{"formula": "Cd5SeTe4", "sg": "R3m", "case": "-2% biaxial strain in the (0001) plane", "xc": "DFT-HSE06", "computed direct band gap [eV]": 1.193, "strain-induced change in total energy [meV per atom]": 6.520, "average in-plane stress (tensile positive) [GPa]": -1.558, "experiment": "unstrained Cd5SeTe4 (alloy, F-43m): band gap = 1.43 eV (photoluminescence)"}
{"formula": "InRh4NbMg2", "sg": "P4/mmm", "xc": "DFT-HSE06", "remark": "doubtful: it includes the strain energy of another functional's geometry", "formation enthalpy [eV/atom]": -0.8}
{"formula": "Cu2Mg3", "sg": "P-3m1", "case": "on the lattice of Mg3Zn2", "xc": "DFT-HSE06", "computed band gap [eV]": 0.0}
{"formula": "MgSrK2P2", "sg": "P-4m2", "xc": "DFT-PBEsol", "formation enthalpy [eV/atom]": -0.6}
{"formula": "zinc-blende GaSb", "sg": "F-43m", "xc": "DFT-PBEsol", "remark": "without LO-TO splitting", "maximum zone-center phonon frequency (no LO-TO splitting) [cm-1]": 221, "experiment": "highest zone-centre phonon = 225.6 cm⁻¹ (zinc blende, Raman scattering)"}
{"formula": "Mg2K2PSb", "sg": "P4mm", "xc": "PET-MAD-S 1.6 (machine-learned potential)", "Hill-averaged shear modulus G_H [GPa]": 20.12, "Hill-averaged Young's modulus [GPa]": 48.60, "elastic modulus C11 [GPa]": 69.00, "elastic modulus C12 [GPa]": 5.24, "elastic modulus C13 [GPa]": 14.96, "elastic modulus C33 [GPa]": 43.46}
{"formula": "TaLaCa2Se6", "sg": "R-3", "xc": "DFT-PBEsol", "elastic Debye temperature θ_D [K]": 232.0}
{"formula": "Ti3Pb", "sg": "Cmcm", "xc": "DFT-PBEsol", "average DOS within approximately ±0.2 eV of the Fermi level [states/eV per atom]": 1.051}
{"formula": "LaNiAl", "sg": "C2/m", "xc": "MACE-MPA-0 (machine-learned potential)", "atomic volume [Å3/atom]": 21}
{"formula": "Hf2TaN2", "sg": "R-3m", "xc": "DFT-PBEsol", "ρλ along the c-axis [10⁻¹⁶ Ω m²]": 7.661}
{"formula": "Al3Ga4N5AsP", "sg": "Cm", "xc": "DFT-HSE06", "remark": "doubtful: it includes the strain energy of another functional's geometry", "formation enthalpy [eV/atom]": -0.6}
{"formula": "BiNO2F6", "sg": "Cmmm", "case": "at 3 GPa", "xc": "PBEsol+D3(BJ)", "atomic volume [Å3/atom]": 12}
{"formula": "SnPd6Ta", "sg": "P4/mmm", "xc": "DFT-HSE06", "lowest zone-centre optic mode frequency (negative when imaginary) [cm-1]": 89.23}
{"formula": "barium peroxide", "sg": "Immm", "xc": "MGGAC", "computed band gap [eV]": 2.8}
{"formula": "FeInSrF6", "sg": "P3m1", "case": "on the lattice of BaInFeF6", "xc": "DFT-HSE06", "lowest zone-centre optic mode frequency (negative when imaginary) [cm-1]": -102.3}
{"formula": "CaPbS2", "sg": "R-3m", "xc": "DFT-PBEsol", "harmonic mean of the directional hole effective masses [m_0]": 0.312, "Hill-averaged shear modulus G_H [GPa]": 34.99, "Hill-averaged Young's modulus [GPa]": 88.04, "elastic modulus C11 [GPa]": 101.4, "elastic modulus C12 [GPa]": 31.88}
{"formula": "TaGeSb", "sg": "P4/nmm", "xc": "DFT-PBEsol", "average DOS within approximately ±0.2 eV of the Fermi level [states/eV per atom]": 0.298, "Hill-averaged shear modulus G_H [GPa]": 89.15, "Hill-averaged Young's modulus [GPa]": 220.8, "elastic modulus C11 [GPa]": 222.0, "elastic modulus C12 [GPa]": 100.7, "elastic modulus C13 [GPa]": 83.56}
{"formula": "Hf2PTe2", "sg": "C2/m", "xc": "r²SCAN+D3(BJ)", "cell length a [Å]": 6.573, "lattice parameter b [Å]": 3.798, "unit-cell edge length c [Å]": 10.11, "crystal density [g/cm³]": 8.671, "average nearest-neighbour interatomic distance [Å]": 2.714, "average nearest-neighbor distance around P (CN = 6) [Å]": 2.612}
{"formula": "iodine monochloride", "sg": "P21/c", "xc": "rVV10", "cell length a [Å]": 11.65, "lattice parameter b [Å]": 4.319, "unit-cell edge length c [Å]": 11.98, "crystal density [g/cm³]": 4.043, "average nearest-neighbour interatomic distance [Å]": 2.546, "conventional unit-cell parameter β [deg]": 117.8, "experiment": "density = 3.85 g/cm³ (298 K)"}
{"formula": "Zn2MgS3", "sg": "I-4m2", "case": "+1.5% shear strain between [001] and [110]", "xc": "r²SCAN0", "computed direct band gap [eV]": 4.625}
{"formula": "BiYRa2O6", "sg": "C2/m", "xc": "DFT-PBEsol", "static ε_r": 28}
{"formula": "tetragonal YNbO4", "sg": "I41/a", "xc": "DFT-HSE06", "computed band gap [eV]": 5.5, "experiment": "YNbO4 (monoclinic fergusonite, C2/c): band gap = 4.55 eV (powder, UV-vis diffuse reflectance)"}
{"formula": "In2Si2S3O3", "sg": "P1", "case": "-1% uniaxial strain along [001]", "xc": "PET-MAD-S 1.6 (machine-learned potential)", "lowest zone-centre optic mode frequency (negative when imaginary) [cm-1]": 61.56}
{"formula": "Be3Fe", "sg": "P4/mmm", "case": "-1.6% uniaxial strain along [110]", "xc": "PBEsol+DMFT", "remark": "not the ground state", "highest long-lived on-site d-electron moment in the paramagnetic (PM) phase [μB]": 0.756, "maximum equal-time d-shell moment [μB]": 1.661, "quasiparticle mass enhancement 1/Z": 2.300}